Computed values

Task: estimate the PBE result for CuFeF₆ [No. 13].
Answer: largest site-resolved magnetic moment 3.37 μ_B, Js 0.00 T, unsigned degree of spin polarisation at EF 0.0 % and min(E_non-FM) − EFM -53 meV per magnetic atom

Q: What does r2SCAN give for UPt2Al2 [Cmme]?
A: The crystal density is 12.17 g cm⁻³, the ΔE vs. competing phases is -1 meV per atom, the cohesive energy is 5.78 eV per atom and the DOS(EF) is 0.65 per eV per atom.

Q: What does PBE give for Mn₃FeSb₄ [No. 164]?
A: The atomic volume is 19.2 A^3/atom.

Task: estimate the r2SCAN+D4 result for Li₆AsI₃ [No. 186].
Answer: formation energy -1.12 eV per atom

Experiment gives Fe2O3 (α (haematite), R-3c) a Curie-Weiss temperature of -3000 K (very approximate, Curie-Weiss law poorly obeyed).
Task: estimate the r2SCAN+U linear response result for iron sesquioxide (Fe₂O₃) [No. 36] (transition: Néel).
Answer: θCW (linear response) -1485 K

As measured, Nd2TeS2 (P-3m1) has a volume of 28.33 Å³/atom (diffraction).
Q: What does r2SCAN give for Nd₂TeS₂ [No. 164]?
A: The atomic volume is 29.2 A^3/atom.

Task: estimate the HSEsol result for Ba₂SrAg₃P₃ [No. 156].
Answer: computed minimum direct band gap 1.10 eV, crystal density 5.91 g cm⁻³ and ΔE vs. competing phases 6 meV per atom

Q: What does r2SCAN give for rhenium dinitride (ReN₂) [No. 14]?
A: The atomic volume is 10.8 A^3/atom.